Simulation summary

At the mBJ level, tetragonal Al4GaSb5 [I-4m2] shows a directionally averaged hole effective mass (harmonic mean) of 0.261 m_e.
At the r²SCAN level, monoclinic Ca2Cs4Te3S [Cm] (+1.5% shear strain between [001] and [010]) shows a mean nearest-neighbour (NN) spacing of 3.190 angstrom, a minimum first-shell distance around Te of 3.036 angstrom and a longest center-to-vertex distance in the Te coordination polyhedron of 3.080 angstrom.
At the r²SCAN level, tetragonal Al2LiNaTe4 [I-4] shows a volume of 32.4 Å3/atom.
According to GGA-PBEsol, tetragonal CSi2 [I-4m2] has an average DOS within approximately ±0.2 eV of the Fermi level of 0.219 states/eV per atom, a shear modulus (VRH average) of 71.93 GPa, an E_VRH of 187.1 GPa, a C11 of 212.2 GPa, a C12 of 107.3 GPa and a C13 of 125.0 GPa.
According to vdW-DF, ZrRu3O8 [Immm] has an average DOS within approximately ±0.4 eV of the Fermi level of 0.646 states/eV per atom.
According to TM, cubic RhVSb [F-43m] has a total magnetic moment per atom of 0.33 Bohr magnetons per atom.
At the DFT-LDA level, trigonal V3Ti3C4Si2 [P3m1] (on the lattice of Ti3Ta3C4Si2) shows a theoretical bandgap energy of 0.00 eV.
At the GGA-PBEsol level, orthorhombic Sn2ZnPb3Te6 [Amm2] shows a volume of 31.2 Å3/atom.
At the r²SCAN level, hexagonal Ti6SiSn2 [P-62m] shows a phonon-induced electrical resistivity parallel to the basal plane at 300 K of 109.4 micro-ohm cm, a phonon contribution to the c-axis resistivity at 300 K of 17.54 micro-ohm cm, a λep of 0.187 and an electronic MFP λe (T = 300 K) of 7.026 nm.
At the rev-vdW-DF2 level, hexagonal HfTe2 [P63mc] shows a volume of 31.4 Å3/atom.
At the r²SCAN level, rhombohedral GaScN2 [R-3m] (+1.6% uniaxial strain along [11-20]) shows a unit-cell edge length c of 14.85 angstrom, a mass density of 5.633 g/cm3, a mean nearest-neighbour (NN) spacing of 2.135 angstrom, a minimum first-shell distance around Ga of 2.112 angstrom, a longest center-to-vertex distance in the Ga coordination polyhedron of 2.187 angstrom and a mean lateral strain ε_lat of -0.418 %.
At the HSE level, tetragonal Al2In2NSb3 [P-4m2] shows a formation energy per atom of 0.03 eV per atom.
According to mBEEF, tetragonal Zn2Ni3W [P4/mmm] has a formation energy per atom of -0.15 eV per atom.
According to vdW-DF2, trigonal PdV2BaO8 [P-3] (+2% biaxial strain in the (11-20) plane, other dimensions held) has a theoretical bandgap energy of 1.51 eV.
At the r2SCAN+D3(BJ) level, Mg2CdZnSe4 [P-4m2] (+2% biaxial strain in the (110) plane) shows a mean electronic dielectric constant ε∞ of 5.227 and a static refractive index n(0) averaged over directions of 2.286.
At the evGW0@r2SCAN level, wurtzite BeO (+2% uniaxial strain along [1-100], other dimensions held) shows a theoretical bandgap energy of 10.94 eV. As measured, unstrained BeO (wurtzite, P63mc) has a band gap of 10.5 eV (approximate value).
According to DFT-LDA, rhombohedral GeGa2Te4 [R-3m] (remark: without LO-TO splitting) has a highest-frequency Γ mode without LO–TO splitting of 187 cm^-1.
According to DFT-LDA, alpha-PbO [P4/nmm] (-3% uniaxial strain along [001]) has a volume of 18.5 Å3/atom. Measurements on unstrained PbO (P4/nmm) find a volume of 19.65 Å³/atom (30 K, diffraction).
According to r²SCAN, orthorhombic AlCsSeS [Ama2] (+0.5% uniaxial strain along [001]) (remark: without LO-TO splitting) has a highest-frequency Γ mode without LO–TO splitting of 501 cm^-1.
At the PET-OMAD-S (machine-learned potential) level, tetragonal ZnHg2MgS4 [I-42m] (remark: without LO-TO splitting) shows a highest-frequency Γ mode without LO–TO splitting of 334 cm^-1.
At the r²SCAN level, CaZn2PCl3 [Pm] shows a formation energy per atom of -1.38 eV per atom.
According to r²SCAN, monoclinic Zn4AsPN6 [Cm] (remark: without LO-TO splitting) has a highest-frequency Γ mode without LO–TO splitting of 949 cm^-1.
According to DFT-LDA, tetragonal ZrHfCB [P4/mmm] has a formation energy per atom of -0.67 eV per atom.
According to B3PW91, cubic TiCs2F6 [Fm-3m] has a theoretical bandgap energy of 7.51 eV.
At the HSE level, tetragonal AgZn2Nb [P4/mmm] shows a formation energy per atom of -0.09 eV per atom.
According to PET-OMAD-S (machine-learned potential), In2GaN3 [P-3m1] (remark: without LO-TO splitting) has a highest-frequency Γ mode without LO–TO splitting of 541 cm^-1.
At the DFT-LDA level, rhombohedral Hg4PbSeTe4 [R3m] (remark: doubtful: it includes the strain energy of another functional's geometry) shows a formation energy per atom of -0.10 eV per atom.
According to HSE, triclinic HfAg2BaSe3S [P1] (remark: doubtful: it includes the strain energy of another functional's geometry) has an excess enthalpy over a mechanical mixture of I222 BaAg2HfSe4 and I222 BaAg2HfS4 of 0.113 meV atom⁻¹.
According to MVS, trigonal Zn5MgS5Se [P3m1] has a directionally averaged hole effective mass (harmonic mean) of 0.538 m_e.
According to GGA-PBEsol, rhombohedral GaCo3Mg2 [R-3m] has a bulk modulus of 124 GPa.
At the MACE-MPA-0 (machine-learned potential) level, orthorhombic Si4GeSn3 [Pmm2] (-0.8% biaxial strain in the (010) plane) shows a volume of 25.7 Å3/atom.
At the SevenNet-l3i5 (machine-learned potential) level, tetragonal LiAgSrSi2 [I-4m2] shows a formation energy per atom of -0.35 eV per atom.